Computed values

Formula & Symmetry & System & Functional & Theoretical smallest valence-to-conduction band gap at the same k-point [eV] & measured \\
\hline
ordered Zr$_{0.5}$Ti$_{0.5}$O$_{2}$ & I-4m2 & under biaxial strain of -1% in the (001) plane & r²SCAN & 3.189 & unstrained Zr0.5Ti0.5O2 (alloy, Pbcn): band gap = 3.65 eV (diffuse reflectance at room temperature) \\